Computed values

## GaInHgTe4 (space group #82)
PET-OMAD-S (machine-learned potential) results
arithmetic mean of the Voigt and Reuss shear moduli: 14.85 GPa
E_VRH: 38.08 GPa
highest phonon frequency at q = 0 for the cell used in the calculation: 209.0 cm^-1
enthalpy of mixing ΔH_mix from the I-42m end members HgIn2Te4 and HgGa2Te4: -2.223 meV per atom
polycrystalline Poisson's ratio ν (Hill average): 0.282
polycrystalline longitudinal elastic wave velocity vl: 2.734 km/s

## Ti3GaAl2 (space group P2/m)
MACE-MPA-0 (machine-learned potential) results
arithmetic mean of the Voigt and Reuss shear moduli: 70.83 GPa
E_VRH: 178.6 GPa

## VCuLi2S4 (space group #111)
PET-OMAD-S (machine-learned potential) results
arithmetic mean of the Voigt and Reuss shear moduli: 7.34 GPa
E_VRH: 19.31 GPa
highest phonon frequency at q = 0 for the cell used in the calculation: 494.3 cm^-1
polycrystalline Poisson's ratio ν (Hill average): 0.316
polycrystalline longitudinal elastic wave velocity vl: 3.435 km/s
transverse elastic wave velocity in the polycrystal: 1.780 km/s

## GaIn3TeSe3 (space group #156)
PBE+D3(BJ) results
arithmetic mean of the Voigt and Reuss shear moduli: 14.75 GPa
E_VRH: 37.60 GPa
elastic stiffness coefficient c11: 62.29 GPa
elastic stiffness coefficient c12: 20.29 GPa
elastic stiffness coefficient c13: 15.10 GPa

## Hf2AsO2Cl (space group #4)
MACE-MPA-0+D3(BJ) (machine-learned potential) results
arithmetic mean of the Voigt and Reuss shear moduli: 45.05 GPa
E_VRH: 120.6 GPa
polycrystalline Poisson's ratio ν (Hill average): 0.338
polycrystalline longitudinal elastic wave velocity vl: 4.568 km/s
transverse elastic wave velocity in the polycrystal: 2.260 km/s
θD^el: 301.8 K

## InP
GFN1-xTB (tight binding) results
arithmetic mean of the Voigt and Reuss shear moduli: 24.67 GPa
E_VRH: 66.04 GPa
elastic stiffness coefficient c11: 90.26 GPa
elastic stiffness coefficient c12: 56.96 GPa
elastic stiffness coefficient c44: 32.12 GPa
polycrystalline Poisson's ratio ν (Hill average): 0.338
expt.: shear modulus = 33 GPa, Young's modulus = 86 GPa, C11 = 101.1 GPa (298 K), C12 = 56.1 GPa (zincblende, 300 K), C44 = 45.6 GPa, Poisson's ratio = 0.36

## Al3P2As (space group Cm)
PET-MAD-S 1.6+D3(BJ) (machine-learned potential) results
arithmetic mean of the Voigt and Reuss shear moduli: 45.74 GPa
E_VRH: 115.1 GPa
highest phonon frequency at q = 0 for the cell used in the calculation: 452.8 cm^-1
polycrystalline Poisson's ratio ν (Hill average): 0.258
estimated Vickers hardness (empirical correlation): 6.907 GPa
polycrystalline longitudinal elastic wave velocity vl: 6.993 km/s

## Y3LaSe4 (space group #221)
PET-OMat-S (machine-learned potential) results
arithmetic mean of the Voigt and Reuss shear moduli: 18.56 GPa
E_VRH: 51.31 GPa
elastic stiffness coefficient c11: 173.7 GPa
elastic stiffness coefficient c12: 21.84 GPa
elastic stiffness coefficient c44: 3.04 GPa
polycrystalline Poisson's ratio ν (Hill average): 0.382

## HfCd2GeO6 (space group #146)
MACE-MPA-0+D3(BJ) (machine-learned potential) results
arithmetic mean of the Voigt and Reuss shear moduli: 83.23 GPa
E_VRH: 214.8 GPa
elastic stiffness coefficient c11: 326.7 GPa
elastic stiffness coefficient c12: 143.8 GPa
elastic stiffness coefficient c13: 108.6 GPa
elastic stiffness coefficient c33: 210.7 GPa

## Ga4Al2N4SbP (space group Cm)
MACE-MPA-0 (machine-learned potential) results
arithmetic mean of the Voigt and Reuss shear moduli: 29.16 GPa
E_VRH: 75.66 GPa
highest phonon frequency at q = 0 for the cell used in the calculation: 675.0 cm^-1
polycrystalline Poisson's ratio ν (Hill average): 0.297
polycrystalline longitudinal elastic wave velocity vl: 4.700 km/s
transverse elastic wave velocity in the polycrystal: 2.524 km/s

## NbTaRb2O6 (space group #107)
SevenNet-l3i5+D3(BJ) (machine-learned potential) results
arithmetic mean of the Voigt and Reuss shear moduli: 30.15 GPa
E_VRH: 77.64 GPa
highest phonon frequency at q = 0 for the cell used in the calculation: 900.6 cm^-1
enthalpy of mixing ΔH_mix from the P4mm end members RbNbO3 and RbTaO3: -0.426 meV per atom
polycrystalline Poisson's ratio ν (Hill average): 0.288
polycrystalline longitudinal elastic wave velocity vl: 4.334 km/s

## Zn2Hg2S3Se (space group #156)
PET-MAD-S 1.6 (machine-learned potential) results
arithmetic mean of the Voigt and Reuss shear moduli: 19.92 GPa
E_VRH: 53.81 GPa
elastic stiffness coefficient c11: 83.78 GPa
elastic stiffness coefficient c12: 47.26 GPa
elastic stiffness coefficient c13: 42.29 GPa
elastic stiffness coefficient c33: 112.3 GPa

## B6P5N (space group Cm)
GFN1-xTB (tight binding) results
arithmetic mean of the Voigt and Reuss shear moduli: 151.7 GPa
E_VRH: 357.1 GPa
polycrystalline Poisson's ratio ν (Hill average): 0.177
estimated Vickers hardness (empirical correlation): 22.91 GPa

## Al2NP (space group #156)
PBE results
remark: doubtful
arithmetic mean of the Voigt and Reuss shear moduli: 55.73 GPa
E_VRH: 143.2 GPa
elastic stiffness coefficient c11: 177.3 GPa
elastic stiffness coefficient c12: 76.70 GPa
elastic stiffness coefficient c13: 64.51 GPa
elastic stiffness coefficient c33: 239.7 GPa

## CuAu-I Ga0.5Al0.5As
r2SCAN results
arithmetic mean of the Voigt and Reuss shear moduli: 46.12 GPa
E_VRH: 114.6 GPa
polycrystalline Poisson's ratio ν (Hill average): 0.242
polycrystalline longitudinal elastic wave velocity vl: 5.500 km/s
transverse elastic wave velocity in the polycrystal: 3.208 km/s
θD^el: 373.4 K

## Hg4Zn4S4Te3Se (space group #156)
MACE-MPA-0 (machine-learned potential) results
arithmetic mean of the Voigt and Reuss shear moduli: 16.84 GPa
E_VRH: 45.04 GPa
elastic stiffness coefficient c11: 67.06 GPa
elastic stiffness coefficient c12: 35.33 GPa
elastic stiffness coefficient c13: 29.65 GPa
elastic stiffness coefficient c33: 94.24 GPa

## Ge
LDA results
arithmetic mean of the Voigt and Reuss shear moduli: 55.31 GPa
E_VRH: 132.3 GPa
elastic stiffness coefficient c11: 127.7 GPa
elastic stiffness coefficient c12: 45.17 GPa
elastic stiffness coefficient c44: 67.29 GPa
polycrystalline Poisson's ratio ν (Hill average): 0.197
expt.: shear modulus = 54.8 GPa, Young's modulus = 132 GPa, C11 = 129.2 GPa (diamond, single crystal), C12 = 48.8 GPa (single crystal, 298 K), C44 = 68.3 GPa (diamond, 298 K, ultrasound), Poisson's ratio = 0.273 (300 K)

## Gd8O8SeS3 (space group #164)
SevenNet-l3i5 (machine-learned potential) results
arithmetic mean of the Voigt and Reuss shear moduli: 51.23 GPa
E_VRH: 132.4 GPa
elastic stiffness coefficient c11: 173.9 GPa
elastic stiffness coefficient c12: 81.06 GPa
elastic stiffness coefficient c13: 71.29 GPa
elastic stiffness coefficient c33: 164.7 GPa

## rock-salt YN (space group Fm-3m)
PBE results
arithmetic mean of the Voigt and Reuss shear moduli: 121.0 GPa
E_VRH: 289.8 GPa
elastic stiffness coefficient c11: 314.6 GPa
elastic stiffness coefficient c12: 82.03 GPa
elastic stiffness coefficient c44: 124.3 GPa
polycrystalline Poisson's ratio ν (Hill average): 0.197

## AlIn5P3As3 (space group Pm)
PET-OMAD-S (machine-learned potential) results
arithmetic mean of the Voigt and Reuss shear moduli: 28.96 GPa
E_VRH: 75.04 GPa
highest phonon frequency at q = 0 for the cell used in the calculation: 343.4 cm^-1
enthalpy of mixing ΔH_mix from the Pm end members In2PAs and Al2PAs: 9.101 meV per atom
polycrystalline Poisson's ratio ν (Hill average): 0.296
estimated Vickers hardness (empirical correlation): 4.373 GPa

## Cd3Br5Cl (space group #8)
PBE+D3(BJ) results
arithmetic mean of the Voigt and Reuss shear moduli: 9.10 GPa
E_VRH: 23.52 GPa
highest phonon frequency at q = 0 for the cell used in the calculation: 191.7 cm^-1
enthalpy of mixing ΔH_mix from the R-3m end members CdCl2 and CdBr2: 1.514 meV per atom
polycrystalline Poisson's ratio ν (Hill average): 0.292

## Ga4TeSeS2 (space group #156)
PBE+D3(BJ) results
arithmetic mean of the Voigt and Reuss shear moduli: 20.54 GPa
E_VRH: 50.75 GPa
highest phonon frequency at q = 0 for the cell used in the calculation: 333.5 cm^-1
enthalpy of mixing ΔH_mix from the P-6m2 end members Ga2SeS and Ga2TeS: 7.914 meV per atom
polycrystalline Poisson's ratio ν (Hill average): 0.235

## Sb4SeS3I4 (space group #6)
PET-MAD-S 1.6+D3(BJ) (machine-learned potential) results
arithmetic mean of the Voigt and Reuss shear moduli: 11.21 GPa
E_VRH: 28.54 GPa
highest phonon frequency at q = 0 for the cell used in the calculation: 320.7 cm^-1
enthalpy of mixing ΔH_mix from the Pnma end members SbSeI and SbSI: 1.995 meV per atom
polycrystalline Poisson's ratio ν (Hill average): 0.274

## Zn2MgSi3N6 (space group #8)
PBE+D3(BJ) results
arithmetic mean of the Voigt and Reuss shear moduli: 90.68 GPa
E_VRH: 231.3 GPa
highest phonon frequency at q = 0 for the cell used in the calculation: 1023 cm^-1
enthalpy of mixing ΔH_mix from the R3m end members ZnSiN2 and MgSiN2: -9.170 meV per atom